DFT results

ZnPb [P-6m2] by PET-MAD-S 1.6 (machine-learned potential) -> volume 24.4 Å³ per atom
rock salt VN by DFT (r2SCAN) -> volume 8.7 Å³ per atom; vs expt.: volume 8.77 Å³/atom (diffraction)
VGe2Sb [P3m1], at 4 gigapascals by rev-vdW-DF2 -> volume 21.3 Å³ per atom
LiGaGe [P63mc], +2% biaxial strain in the (0001) plane by CHGNet 0.3.0 (machine-learned potential) -> volume 18.5 Å³ per atom; vs expt.: unstrained LiGaGe (P63mc): volume 17.07 Å³/atom (diffraction)
Sr2AlNbO6 [P4/mmm], (100) in-plane biaxial strain of -1% by SevenNet-l3i5 (machine-learned potential) -> volume 12.3 Å³ per atom
Sc2GaN3 [P-3m1] by MACE-MPA-0 (machine-learned potential) -> volume 10.9 Å³ per atom
W3GeSi5 [Fmm2] by DFT-PBEsol -> volume 13.6 Å³ per atom
Ag2Se [I4/mmm] by PBE+D3(BJ) -> volume 21.1 Å³ per atom; vs expt.: Ag2Se (P212121): volume 19.86 Å³/atom (290 K, diffraction)
Ba2SrTi3O9 [Cmmm], -1.2% uniaxial strain along [100] by SevenNet-l3i5 (machine-learned potential) -> volume 12.8 Å³ per atom
Cu2SnS3 [Cc] by DFT-PBE -> volume 20.6 Å³ per atom; vs expt.: volume 20.06 Å³/atom (293 K, diffraction)
BaCd2CSe [P3m1], (0001) in-plane biaxial strain of +2% by DFT-PBEsol -> volume 23.7 Å³ per atom
Sr2OF2 [Cmmm] by SevenNet-0+D3(BJ) (machine-learned potential) -> volume 17.2 Å³ per atom
ZrNCl [R-3m], -4.5% biaxial strain in the (0001) plane by PET-OMat-S+D3(BJ) (machine-learned potential) -> volume 16.2 Å³ per atom; vs expt.: unstrained ZrNCl (R-3m): volume 17.29 Å³/atom (diffraction)
Cd2SnGeO6 [R3] by DFT-PBE -> volume 12.7 Å³ per atom
vacancy-ordered double perovskite Cs2SnCl6, (001) in-plane biaxial strain of -1.5% by AM05 -> volume 33.3 Å³ per atom; vs expt.: unstrained Cs2SnCl6 (Fm-3m): volume 30.78 Å³/atom (diffraction)
B2 CoAl [Pm-3m] by WC -> volume 11.4 Å³ per atom
Cu2Se [R-3m] by PET-OMat-S (machine-learned potential) -> volume 21.4 Å³ per atom; vs expt.: Cu2Se (F-43m): volume 16.60 Å³/atom (diffraction)
FeCo2Ni3 [C2/m], at 10 GPa by EAM (force field) -> volume 10.5 Å³ per atom
MgIn2Se4 [I-42d] by PBE+D3(BJ) -> volume 26.0 Å³ per atom
Ru, at 4 gigapascals by GFN1-xTB (tight binding) -> volume 13.8 Å³ per atom; vs expt.: Ru (P63/mmc) at ambient pressure: volume 13.55 Å³/atom (diffraction)
ScNiSi [Pnma] by DFT-PBE -> volume 14.9 Å³ per atom; vs expt.: volume 14.81 Å³/atom (diffraction)
Al2PAs [P3m1] by DFT-PBEsol -> volume 21.7 Å³ per atom
GeSiO4 [I-4], (110) in-plane biaxial strain of +0.75% by DFT-PBE -> volume 16.1 Å³ per atom
LiPdGaF6 [P-31c], (0001) in-plane biaxial strain of +1% by DFT (r2SCAN) -> volume 11.4 Å³ per atom